First-principles data

formula & space group & system & theory & remark & E$_{vac}$ − E$_{CBM}$ [eV] & observed \\
\hline
zincblende indium(III) phosphide(110) slab & - & 12.5 Å thick layer & HSE06@PBE & - & 3.8 & electron affinity = 4.4 eV ((110) face, derived from the photoelectric threshold) \\
BP (boron phosphide) & P-6m2 & 2D slab, 2-layer-thick film & r2SCAN & doubtful & 4.4 & - \\